Compound & Space group & Functional & Cell volume per atom [Å³ per atom] & experimental value \\
\hline
In2TeSe & P-6m2 & r2SCAN & 34.0 & - \\
TlV5Se8 & Cm & r2SCAN & 21.3 & TlV5Se8 (C2/m): volume 19.62 Å³/atom (diffraction) \\